Calculated properties

When SnRh₃ (space group I4/mmm) is calculated with GGA-PBEsol, the bulk resistivity at room temperature is 49 μΩ·cm.
We ran r²SCAN on ZnRhSr (space group P6̄m2) and found that its bulk resistivity at room temperature is 8 μΩ·cm.
When SnHf₂ (space group P6₃/mmc) is calculated with r²SCAN, the bulk resistivity at room temperature is 36 μΩ·cm.
We ran r²SCAN on AlCuZn (space group Ama2) and found that its bulk resistivity at room temperature is 10 μΩ·cm.
When BaAgAl2Si (space group Imm2) is calculated with r²SCAN, the bulk resistivity at room temperature is 24 μΩ·cm.
We ran GGA-PBEsol on Al₂CuRu (space group Fm3̄m) and found that its bulk resistivity at room temperature is 10 μΩ·cm.
When AlInTi₂ (space group I4̄m2) is calculated with r²SCAN, the bulk resistivity at room temperature is 34 μΩ·cm.
When CuIr₂Ta (space group P4/mmm) is calculated with r²SCAN, the bulk resistivity at room temperature is 11 μΩ·cm.
When Au₂MgSc (space group P4/mmm) is calculated with GGA-PBEsol, the bulk resistivity at room temperature is 13 μΩ·cm.
We ran r²SCAN on AlPdTi (space group P6̄2m) and found that its bulk resistivity at room temperature is 80 μΩ·cm.
We ran GGA-PBEsol on SnHfZr (space group P4/nmm) and found that its bulk resistivity at room temperature is 42 μΩ·cm.
We ran r²SCAN on AgIrHfSc (space group F4̄3m) (on the lattice of ScHfIrRh) and found that its bulk resistivity at room temperature is 36 μΩ·cm.
When Sn₃Ir₂Sc₃ (space group P6̄2m) is calculated with GGA-PBEsol, the bulk resistivity at room temperature is 21 μΩ·cm.
We ran GGA-PBEsol on RuB2-type OsB₂ (+2% biaxial strain in the (001) plane, other dimensions held) and found that its bulk resistivity at room temperature is 33 μΩ·cm. When unstrained OsB2 (orthorhombic, Pmmn) is measured, the resistivity is 36 μΩ cm (ceramic, 300 K, four-probe ac resistivity).
We ran GGA-PBEsol on Zn₇W (space group Fm3̄m) and found that its bulk resistivity at room temperature is 14 μΩ·cm.
We ran GGA-PBEsol on Ta2Ru (space group P4/mmm) and found that its bulk resistivity at room temperature is 53 μΩ·cm.
We ran r²SCAN on Zn₃Pt (space group P6₃/mmc) and found that its bulk resistivity at room temperature is 9 μΩ·cm.
When TiSc₂N₂ (space group Immm) (on the lattice of Sc2ZrN2) is calculated with r²SCAN, the bulk resistivity at room temperature is 50 μΩ·cm.
We ran r²SCAN on CuIr₇ (space group Fm3̄m) and found that its bulk resistivity at room temperature is 14 μΩ·cm.
We ran GGA-PBEsol on TiRu₂Ta (space group Fm3̄m) and found that its bulk resistivity at room temperature is 35 μΩ·cm.
When Sn₂Pd₃Ca₂ (space group R3m) is calculated with r²SCAN, the bulk resistivity at room temperature is 37 μΩ·cm.
When CaMgAg (space group I4mm) is calculated with GGA-PBEsol, the bulk resistivity at room temperature is 14 μΩ·cm.
When B2 ZnSc is calculated with GGA-PBEsol, the bulk resistivity at room temperature is 24 μΩ·cm.
We ran GGA-PBEsol on Ag₂Mg (space group C2/c) and found that its bulk resistivity at room temperature is 4 μΩ·cm.
We ran r²SCAN on Al₃Pd₂La (space group P6/mmm) and found that its bulk resistivity at room temperature is 16 μΩ·cm.
We ran GGA-PBEsol on W₂V (space group I4/mmm) and found that its bulk resistivity at room temperature is 4 μΩ·cm.
When Ru₂NbZr (space group Fm3̄m) is calculated with GGA-PBEsol (remark: doubtful: two programs disagree under PBEsol), the bulk resistivity at room temperature is 43 μΩ·cm.
When PtCuGa4 (space group P4/mmm) is calculated with GGA-PBEsol, the bulk resistivity at room temperature is 10 μΩ·cm.
We ran GGA-PBEsol on MoRh (space group P21/m) (remark: doubtful: it relaxed to a cell whose proportions differ from the given one's by over 8%) and found that its bulk resistivity at room temperature is 11 μΩ·cm.
When AgPdCa (space group Imma) is calculated with r²SCAN, the bulk resistivity at room temperature is 8 μΩ·cm.
We ran r²SCAN on SrIn2Ag3 (space group P6/mmm) and found that its bulk resistivity at room temperature is 30 μΩ·cm.
We ran GGA-PBEsol on Al₂Ag₃La (space group Cmmm) and found that its bulk resistivity at room temperature is 17 μΩ·cm.